Computed values

Task: estimate the PET-MAD-S 1.6 (machine-learned potential) result for In7Bi3As2Sb2 [R3m].
Answer: bulk modulus 42 GPa

Task: estimate the PET-MAD-S 1.6 (machine-learned potential) result for Ba₂SnIn [Cm].
Answer: bulk modulus 19 GPa

Task: estimate the vdW-DF result for WNi₇ [P-6m2].
Answer: density of states within about 0.2 eV of the Fermi level 0.993 states/eV per atom

Q: What does r²SCAN give for orthorhombic perovskite MgTiO3 [Pnma]?
A: The volume is 9.8 Å³ per atom.
In the lab, MgTiO3 (R-3) shows a volume of 10.26 Å³/atom (diffraction).

Task: estimate the SOGGA result for Fe₆Al₅Ge [Cmmm] (remark: doubtful: it includes the strain energy of another functional's geometry).
Answer: energy of formation -0.36 eV per atom

Q: What does rev-vdW-DF2 give for cubic NiO (remark: doubtful)?
A: The density of states within about 0.4 eV of the Fermi level is 0.784 states/eV per atom and the largest spin moment on one atom is 1.226 μB.
Measurements on NiO (Fm-3m) find an ordered moment of 1.77 μB (rocksalt (cubic), antiferromagnetic, for Ni).

Task: estimate the PBEsol result for Mg4IrPtAl2 [P-6m2] (-2% biaxial strain in the (0001) plane).
Answer: theoretical band gap 0.00 eV

Q: What does HSE06 give for Mo₃Ru₃Ga₂ [R3m]?
A: The density of states within about 0.2 eV of the Fermi level is 0.149 states/eV per atom.

Task: estimate the r2SCAN+D3(BJ) result for AlSe₂ [Pa-3].
Answer: density 5.228 g/cm³, mean distance to the nearest neighbour 2.541 Å, lattice constant a 6.171 Å and shortest distance from Al to another atom 2.541 Å

Task: estimate the PBEsol result for Zr₄CoGa [P4/mcc].
Answer: energy of formation -0.38 eV per atom

Q: What does PBEsol give for Ge [P43212] (+1% biaxial strain in the (001) plane, other dimensions held)?
A: The energy relative to the unstrained cell is 2.133 meV/atom and the mean in-plane stress, positive in tension is 1.680 GPa.

Task: estimate the r2SCAN+D3(BJ) result for C₂₀H₈S₂ [P2₁/c] (at 1.5 GPa) (remark: doubtful).
Answer: hole mass (harmonic mean over directions) 3.460 m_e